At the GGA-PBEsol level, K2CdSiO4 (space group I-4) shows a shear modulus (Hill average) of 17.83 GPa, a Young's modulus (Hill average) of 48.29 GPa, an elastic constant C11 of 122.6 GPa, an elastic constant C12 of 32.77 GPa and an elastic constant C13 of 53.03 GPa.
At the PET-MAD-S 1.6 (machine-learned potential) level, tetragonal InScY2N4 (space group P4/mmm, #123) shows a volume of 13 Å³ per atom.
At the r²SCAN level, tetragonal InSc2YN (space group P4/mmm, #123) (-0.75% uniaxial strain along [110]) shows a density of states within about 0.2 eV of the Fermi level of 0.471 states/eV per atom, an energy relative to the unstrained cell of 0.738 meV/atom and a uniaxial stress, positive in tension of -1.672 GPa.
According to DFT-LDA, tetragonal ZnAgRbO2 (space group I4mm, #107) has an energy of formation of -0.9 eV per atom.
At the r2SCAN+SOC level, trigonal MoTaS3Te (space group P3m1, #156) (-1% biaxial strain in the (0001) plane) (remark: doubtful: a missing or small moment may come from starting with too little spin, or none) shows a density of states within about 0.2 eV of the Fermi level of 0.644 states/eV per atom and a largest spin moment on one atom of 0.031 μB.
At the r²SCAN level, orthorhombic SnTi2 (space group Cmmm, #65) shows a volume of 18 Å³ per atom. Measurements on SnTi2 (P63/mmc) find a volume of 17.81 Å³/atom (diffraction).
According to rSCAN, orthorhombic ZrHfB4 (space group Pmmm, #47) has a density of states within about 0.2 eV of the Fermi level of 0.090 states/eV per atom.
At the PBEsol+D3(BJ) level, F (space group Cmce) (at 1 GPa) (remark: without LO-TO splitting) shows a top optical phonon of 925 cm⁻¹.
At the PET-OMAD-S (machine-learned potential) level, monoclinic WLuN3 (space group P2_1/m, #11) shows a shear modulus (Hill average) of 36.77 GPa, a Young's modulus (Hill average) of 92.49 GPa, a Poisson's ratio (Hill average) of 0.258, a longitudinal speed of sound in a polycrystal of 3.468 km/s, a transverse speed of sound in a polycrystal of 1.981 km/s and an elastic Debye temperature of 270.6 K.
At the DD-PBE0 level, hexagonal ScRbTe2 (space group P6_3/mmc, #194) shows a calculated band gap of 1.6 eV.
According to r²SCAN, orthorhombic Zr2InScB4 (space group Cmmm, #65) has an energy of formation of 0.1 eV per atom.
According to r²SCAN, tetragonal W3Ta (space group P4/mmm, #123) (remark: without LO-TO splitting) has a top optical phonon of 219 cm⁻¹.